First-principles data

2H-aluminum nitride, uniaxially strained by +1% along [0001] / PBEsol / softest optical mode frequency at q = 0 (negative if unstable) 233.2 1/cm
rhombohedral In$_4$Br$_7$ (space group R$\bar{3}$m, #166) / r²SCAN / formation enthalpy -1.01 eV atom⁻¹
orthorhombic FeNi (space group Pmmn, #59), lattice fixed to that of PdNi / PBEsol / magnetic moment per atom 1.70 μB/atom [expt.: unstrained Fe0.5Ni0.5 (alloy, Fm-3m): saturation moment per atom = 1.65 μB (magnetisation)]
hexagonal TaW$_2$N$_3$ (space group P$\bar{6}$m2, #187) / PBEsol / D$_{calc}$ 15.94 g/cc / nearest-neighbor distance averaged over all atoms 2.189 Å / length of lattice vector a 2.875 Å / c lattice constant 8.595 Å / average distance from the W site to its 6 nearest neighbors 2.187 Å
argutite (germanium dioxide), +2.25% (001) biaxial strain / PBE / atomic volume 10.1 Å³/atom [expt.: unstrained GeO2 (P42/mnm): volume = 9.21 Å³/atom (diffraction)]
HfSnSi2O8 (space group I-4m2) / PBE / softest optical mode frequency at q = 0 (negative if unstable) 142.0 1/cm / average ε$_∞$ 3.982 / polarization-averaged long-wavelength refractive index 1.995 / optical anisotropy Δn (n$_e$ − n$_o$) 0.036
MgZnO2 (space group R-3m), R-3m order with 12% unlike pairs / PBE / E$_{rel}$ (reference: R$\bar{3}$m ordering, 25% unlike pairs) 1.632 meV per atom
diamond cubic Si (space group Fd-3m) / revTPSS / theoretical lowest direct band-gap energy E$_{dir}$ 2.672 eV [expt.: smallest direct gap = 3.4 eV (diamond, approximate)]
tetragonal ordered Hf$_{0.75}$Ti$_{0.25}$O$_2$ (space group I$\bar{4}$2m, #121) / PBEsol / theoretical energy band gap 3.34 eV
half-Heusler HfPtGe / PBE (remark: doubtful) / electron effective mass m* 0.27 m_e
SnSe, sheet / GLLB-SC / theoretical lowest direct band-gap energy E$_{dir}$ 1.432 eV
tetragonal HfGeSi$_4$P$_8$ (space group I$\bar{4}$, #82) / MACE-MPA-0 (machine-learned potential) / formation enthalpy -0.10 eV atom⁻¹
tetragonal HfCoNiSi$_2$ (space group I$\bar{4}$m2, #119), uniaxially strained by +0.5% along [110] / PBEsol / average strain perpendicular to the loading direction -0.128 %
monoclinic Mg$_3$Co$_5$O$_8$ (space group Pm, #6) / rigid-ion Morse (force field) (remark: not the ground state; without LO-TO splitting) / highest Γ-point phonon frequency 629 1/cm
trigonal ordered MoSe$_{1.5}$Te$_{0.5}$ (space group P3m1, #156), uniaxially strained by -0.5% along [11$\bar{2}$0] / MACE-MPA-0+D3(BJ) (machine-learned potential) / softest optical mode frequency at q = 0 (negative if unstable) 20.79 1/cm
Se5S (space group P1), +1% uniaxial strain along [001] / GLLB-SC / electron effective mass m* 0.29 m_e
tetragonal ordered Ba$_{0.5}$Sr$_{0.5}$TiO$_3$ (space group P4/mmm, #123), uniaxially strained by -1.5% along [001] / PBEsol / atomic volume 12.1 Å³/atom
HfVMn (space group Imma), -2% uniaxial strain along [001] / PBE / electronic DOS in a window of about ±0.2 eV centered on the Fermi energy 0.700 states/eV per atom / strain energy 3.030 meV per atom / uniaxial normal stress (compression negative) -3.110 GPa
cubic potassium hexabromoselenate (space group Fm$\bar{3}$m, #225) / r²SCAN / electron effective mass m* 0.36 m_e
Si2GeO6 (space group C2), +0.8% biaxial strain in the (001) plane / GLLB-SC / electron effective mass m* 0.58 m_e
zinc-blende FeN (space group F-43m), +1% biaxial strain in the (001) plane / PBE / D$_{calc}$ 6.079 g/cc / nearest-neighbor distance averaged over all atoms 1.837 Å / minimum first-shell distance around Fe 1.837 Å / d$_{max}$ from Fe to its first coordination shell 1.837 Å / ε$_⊥$ (normal to the (001) plane) -1.386 %
rhombohedral ordered Si$_{0.5}$Ge$_{0.5}$ (space group R$\bar{3}$m, #166) / PBEsol / softest optical mode frequency at q = 0 (negative if unstable) 72.95 1/cm
hexagonal ordered Ta$_{0.5}$Nb$_{0.5}$C (space group P$\bar{6}$m2, #187), -1.5% (0001) biaxial strain / PBE / atomic volume 11.3 Å³/atom
Cd2ZnS3 (space group I-4m2) / r²SCAN / theoretical lowest direct band-gap energy E$_{dir}$ 1.710 eV
tetragonal ordered Cd$_{0.5}$Hg$_{0.5}$S (space group P$\bar{4}$m2, #115), uniaxially strained by -2% along [110] / PBE0@PBE / theoretical energy band gap 1.82 eV
rhombohedral CaMg (space group R$\bar{3}$m, #166), R$\bar{3}$m ordered phase / PBEsol / electronic DOS in a window of about ±0.4 eV centered on the Fermi energy 0.949 states/eV per atom
tetragonal ordered Hf$_{0.5}$Ti$_{0.5}$Si$_{0.5}$Ge$_{0.5}$O$_4$ (space group I$\bar{4}$m2, #119) / PBEsol (remark: doubtful) / electron effective mass m* 2.84 m_e
rhombohedral TiHf$_3$C$_3$N (space group R3m, #160), +0.5% (0001) biaxial strain / PBEsol / electronic DOS in a window of about ±0.2 eV centered on the Fermi energy 0.193 states/eV per atom / strain energy 0.974 meV per atom / direction-averaged in-plane stress σ$_{ip}$ (positive for tension) 2.836 GPa
trigonal ordered In$_{0.75}$Ga$_{0.25}$Te$_{0.5}$Se$_{0.5}$ (space group P3m1, #156), uniaxially strained by +2% along [1$\bar{1}$00] / r2SCAN+D4 / hole effective mass (harmonic mean over directions) 0.164 m_e
hexagonal ordered Hf$_{0.5}$Zr$_{0.5}$N (space group P$\bar{6}$m2, #187) / MS2 (remark: doubtful) / average band velocity magnitude at E$_F$ 4.818 10⁵ m/s
yttrium chloride, 2D slab / PBE / E$_{vac}$ − E$_{CBM}$ 3.26 eV
tetragonal ordered In$_{0.25}$Ga$_{0.25}$Al$_{0.5}$N (space group I$\bar{4}$, #82), at 10 GPa / PBEsol / length of lattice vector a 4.490 Å / c lattice constant 8.898 Å / D$_{calc}$ 5.453 g/cc / nearest-neighbor distance averaged over all atoms 1.902 Å / minimum first-shell distance around In 2.100 Å / d$_{max}$ from In to its first coordination shell 2.100 Å